DFT results

Formula  Symmetry  Case  expt.  Theory  Result
MgSr₂SbAs  Cmc2₁  -  -  LDA  calculated E_gap 0.74 eV
RuZrLiP  F4̄3m  -  -  MN12-SX  calculated min. direct gap 2.590 eV
Pd₃CaB  P4mm  -  -  PBEsol+DMFT  largest screened d-shell local moment in the paramagnetic phase 0.008 Bohr magnetons; highest instantaneous on-site magnetic moment of the d electrons 0.693 Bohr magnetons; QP mass enhancement 1.008
monoclinic Nb6C5  C2/m  -  volume = 12.00 Å³/atom (diffraction)  r2SCAN+SOC  V/N 12.2 A^3/atom
AlNi₂Pd  P4/mmm  uniaxial [001] strain of -1.5%, laterally clamped  -  PBEsol  wavenumber of the lowest-lying optical phonon at the Brillouin zone centre (negative if imaginary) 158.8 cm⁻¹
wurtzite cadmium(II) selenide  -  pressure: 1 GPa  CdSe (P63mc): hole mobility = 75 cm²/(V s) (single crystal, 298 K, drift mobility, semi-insulating, vapour-grown, transient EBC time-of-flight); CdSe (P63mc) at ambient pressure: electron mobility = 720 cm²/(V s) (300 K, drift mobility), hole mobility = 40 cm²/(V s) (300 K, Hall mobility, Hall effect), hole mobility = 50 cm²/(V s) (300 K); CdSe (hexagonal (α), P63mc) at ambient pressure: electron mobility = 650 cm²/(V s)  PBEsol on HSE06 bands+SOC  μ_n (directional avg., T = 300 K) 724.8 cm²/(V s); basal-plane electron mobility at 300 K 721.5 cm²/(V s); c-axis electron mobility μ_n (300 K) 731.3 cm²/(V s); isotropically averaged hole mobility (T = 300 K) 41.31 cm²/(V s); μ_h,ab (300 K) 44.57 cm²/(V s); out-of-plane (c-axis) hole mobility at 300 K 34.79 cm²/(V s)
ScB3N4  Pm  -  -  HSE06  calculated E_gap 2.05 eV
WMoSi2  P4mm  -  -  PBEsol  V/N 13.8 A^3/atom
Ni₂Co₂Ru  R3̄m  under biaxial strain of +1.6% in the (0001) plane  -  r2SCAN  lattice constant a 2.576 Å; lattice parameter c 30.38 Å; theoretical density 9.593 g/cm³; average nearest-neighbor distance 2.487 Å; minimum distance from Ru to its nearest neighbors 2.574 Å; distance from Ru to its farthest first-shell neighbor 2.576 Å
GaY₃O₆  Cmc2₁  pressure: 4 GPa  GaY3O6 (Cmc21) at ambient pressure: band gap = 5.49 eV (powder, UV-visible absorption)  HSE06  calculated min. direct gap 5.718 eV
RbTlIn2Cl4  P2/m  +1.2% biaxial strain in the (010) plane  -  r2SCAN  lattice constant a 7.998 Å; b 4.511 Å; lattice parameter c 8.003 Å; theoretical density 4.035 g/cm³; average nearest-neighbor distance 3.218 Å; minimum distance from In to its nearest neighbors 3.201 Å
chalcopyrite zinc silicon diphosphide  I4̄2d  +2% equibiaxial strain in (100), other strain components zero  -  r2SCAN  average nearest-neighbor distance 2.308 Å; minimum distance from Si to its nearest neighbors 2.278 Å; distance from Si to its farthest first-shell neighbor 2.281 Å